First-principles data

BaZnGeSe4 (Ama2) / DFT-HSE06 / theoretical Eg 2.49 eV; vs measured: band gap 2.46 eV (powder)
rhombohedral Na8Si7O18 (R-3m) / DFT-r2SCAN / modulus of elasticity in shear 72 GPa / modulus of elasticity 182 GPa
monoclinic InSbSe (C2/m) / r2SCAN+rVV10 / volume per atom 30.4 Å³/atom
orthorhombic KPbPS4 (Pnma) / r2SCAN+rVV10 / formation energy per atom -0.82 eV atom⁻¹
monoclinic CuMg2V2O8 (P21/c) / r2SCAN+U (remark: without scattering by spins) / κph,a (300 K, r2SCAN+U BTE) 7.50 W/m·K / lattice thermal conductivity along the b axis at 300 K (BTE, r2SCAN+U) 7.63 W/m·K / κL along c at 300 K (r2SCAN+U, phonon BTE) 6.23 W/m·K / phonon thermal conductivity κph in the direction where it is highest, from the Boltzmann equation with r2SCAN+U at 300 K 7.63 W/m·K / average κL at 300 K without isotope scattering (r2SCAN+U, phonon BTE) 6.93 W/m·K
Sc5TeS5 (C2/m) / DFT-r2SCAN / calculated density 3.74 g/cm^3 / energy relative to competing phases 135 meV atom⁻¹ / cohesive energy 5.31 eV atom⁻¹ / density of states at the Fermi level 0.46 per eV per atom
cubic Sc3ZnO (Pm-3m) / DFT-r2SCAN / volume per atom 16.4 Å³/atom
(010)-oriented B-phase VO2 surface / DFT-r2SCAN / specific surface energy 0.83 J/m^2